C7H6ClFN2S (P-1): theory against experiment

Volume: calculated: r2SCAN+rVV10 11.31 Å³/atom | expt.: 11.74 Å³/atom (100 K, diffraction)